Computed values

* K₂SeSnTe in P2₁/m, No. 11: HISS computed bandgap energy 1.35 eV
* Bi₂Ti₄O₁₁ (bismuth tetratitanate) in C2/m, No. 12, +2% biaxial strain in the (001) plane: DFT-HSE06 volume per atom 12.4 Å^3/atom [measured: unstrained Bi2Ti4O11 (C2/m): volume = 12.24 Å³/atom (diffraction)]
* ZrS2 in P63mc, +2.4% uniaxial strain along [0001]: r2SCAN+D3(BJ) strain energy 1.103 meV atom⁻¹, σ_uniaxial (tensile > 0) 0.693 GPa
* IKO₆Pt in P312, No. 149, -0.75% biaxial strain in the (11-20) plane: DFT-PBEsol volume per atom 15.4 Å^3/atom
* P₂Te₃ in C2/m, No. 12: rVV10 largest normal-mode wavenumber at the simulation cell's Brillouin-zone center 268.1 cm⁻¹
* WAlO4 in C2/m, +1% biaxial strain in the (010) plane, other dimensions held: PET-OMat-S+D3(BJ) (machine-learned potential) (remark: doubtful) strain energy 3.490 meV atom⁻¹, average in-plane stress (tensile positive) 5.191 GPa
* chalcopyrite AgSe₂Tl: DFT-r2SCAN volumetric mass density 6.671 g/cm³, mean nearest-neighbour distance 2.655 Å, unit-cell parameter a 6.178 Å, lattice constant c 12.27 Å, average of the 4 shortest interatomic distances from the Tl site 2.697 Å
* Cd₂InLiS₂Se₂ in Fmm2, No. 42: rMS-RPBEl volume per atom 26.8 Å^3/atom
* Au₂Cu₂Sn in I4mm, No. 107: DFT (LDA) formation energy -0.01 eV atom⁻¹
* TiTaNb2W4 in C2/m: DFT-PBEsol computed bandgap energy 0.00 eV
* AgLiSe in F4̄3m, No. 216: SCAN0 volume per atom 19.3 Å^3/atom
* AsAuGe in R3m, No. 160: PET-MAD-S 1.6+D3(BJ) (machine-learned potential) (remark: without LO-TO splitting) highest optical phonon frequency at Γ 316 cm⁻¹